First-principles data

HfSSe in P3m1 by optB88-vdW (remark: without LO-TO splitting) → highest zone-center phonon 297 cm-1
TaPt6GeSi in P-6 by PW91 → volume 16.3 Å³/atom
WReSTe3 in P3m1 by r2SCAN+rVV10 → density 9.094 g/cm³, mean distance to the nearest neighbour 2.612 Å, lattice constant a 3.504 Å, lattice constant c 13.48 Å, mean distance from the W site to its 6 nearest neighbours 2.720 Å
TaTi in Cmmm, lattice fixed to that of TiW by DFT-LDA (remark: without LO-TO splitting) → highest zone-center phonon 209 cm-1
FeSi-type RuSi in P213 by rSCAN → theoretical band gap 0.29 eV [experiment: band gap 0.31 eV (activated resistivity)]
anatase-type SnO2, ε_biax = -3% in the (100) plane by DFT (PBEsol) → volume 13.2 Å³/atom [experiment: unstrained SnO2 (P42/mnm): volume 11.91 Å³/atom (diffraction)]
WZrC2 in R-3m by DFT-LDA → density of states within about 0.2 eV of the Fermi level 0.290 states/eV per atom, mean Fermi velocity 5.855 10⁵ m/s
MoW2Si6 in C222, ε_biax = -1% in the (010) plane by DFT (PBEsol) → volume 13.1 Å³/atom
Ga5AlN6 in Cm by PET-OMAD-S (machine-learned potential) → shear modulus (Hill average) 103.8 GPa, Young's modulus (Hill average) 262.2 GPa, Poisson's ratio (Hill average) 0.263, Vickers hardness (empirical estimate) 15.67 GPa, longitudinal speed of sound in a polycrystal 7.550 km/s, transverse speed of sound in a polycrystal 4.280 km/s
IrSrBaO4 in I4mm, applied [100]–[001] shear of +3% by DFT (PBEsol) → mean distance to the nearest neighbour 2.155 Å, shortest distance from Ba to its first shell of neighbours 2.522 Å, longest distance from Ba to its first shell of neighbours 2.878 Å
ZnMgO2 in R3m, ε_biax = -0.8% in the (0001) plane by DFT (PBEsol) → strain normal to the (0001) plane 0.601 %
HfZrO4 in Pmmn by r2SCAN meta-GGA → theoretical smallest direct gap 4.779 eV
Ga2In2N3As in P3m1, at p = 4 GPa by DFT-LDA (remark: doubtful: the k-mesh, or the interpolation on it, may be too coarse) → density of states within about 0.2 eV of the Fermi level 0.211 states/eV per atom
BaSrRu2O6 in P4/mmm, -1.5% biaxial strain in the (001) plane by DFT (PBE) (remark: doubtful) → spin polarisation near the Fermi level 1.60 %, largest spin moment on one atom 1.236 μB
GeSi2O6 in C222 by DFT (PBEsol) → theoretical band gap 4.65 eV
Zr5Te4 in I4/m by DFT (PBEsol) → volume 24.3 Å³/atom [experiment: volume 24.74 Å³/atom (293 K, diffraction)]